Simulation summary

PBEsol predicts that CaBi₂ intermetallic (Cmcm) has a formation energy of -0.59 eV per atom.

LDA gives the (010) surface plane of palladium sulfide PdS₂ (Pbca) (film thickness 8.4 Å) a surface energy of 0.81 J/m².

r2SCAN predicts that Ga substituting for Sn (site 3 of 3) in Ge5Sn3 (Pm) (8.33% Ga) has a density of states within about 0.4 eV of the Fermi level of 0.102 states/eV per atom.

PBEsol predicts that a (001) surface slab of gadolinium antimonide GdSb (~9 Å thick, outermost Gd replaced by Lu) (remark: doubtful) has a density of states within about 0.2 eV of the Fermi level of 0.149 states/eV per atom and a spin polarisation near the Fermi level of 25.16 %.

MACE-MPA-0 (machine-learned potential) predicts that wurtzite InSb (P63mc) has a volume of 36.1 Å³ per atom. Experimentally, InSb (F-43m) has a volume of 34.12 Å³/atom (diffraction).

r2SCAN predicts that ordered In₀.₄Al₀.₆Sb (Imm2) has a formation energy of -0.24 eV per atom.

PBEsol predicts that the (101) surface plane of copper oxide CuO (P4₂/mmc) (film thickness 7.6 Å) has a density of states within about 0.2 eV of the Fermi level of 0.694 states/eV per atom.

PBEsol predicts that the hexagonal CsMgCl₃(112̄0) surface (P6₃/mmc) (film thickness 7.4 Å) has an ionization potential of 6.52 eV.

WC predicts that the ordered ZnSe₀.₅Te₀.₅(112̄0) surface (P3m1) (film thickness 4.1 Å) (remark: doubtful: it includes the strain energy of another functional's geometry) has a surface energy of 0.26 J/m².

PET-OMat-S (machine-learned potential) predicts that the (111) surface of L12 Ni3Mn (Pm-3m) (8.1 Å film) has a surface energy of 2.06 J/m².

r2SCAN predicts that In₅GaAs₂P₄ (P1) has a mean distance from In to its 4 nearest neighbours of 2.583 Å.

PBE predicts that V_N⁰ (next to 6 Ti) in hafnium titanium nitride HfTi₂N₃ (P3̄m1) (relative to the pure elements, supercell of 24 atoms) has a formation energy of 2.70 eV.

PBE predicts that double perovskite Ba₂NaOsO₆ (remark: doubtful) has a density of states within about 0.4 eV of the Fermi level of 0.394 states/eV per atom and a spin polarisation near the Fermi level of 33.25 %.

PET-OMat-S (machine-learned potential) gives the ordered Zr₀.₅Ti₀.₅Si(100) surface (Pmn2₁) (film thickness 7.5 Å) a surface energy of 1.81 J/m².

PBEsol predicts that HfGeO₄ (P2₁/m) has a hole mass (harmonic mean over directions) of 1.934 m_e.

rev-vdW-DF2 predicts that a two-dimensional (2D) nanosheet of B₂O₃ (R3̄c) (4L) has an ionization potential of 7.33 eV.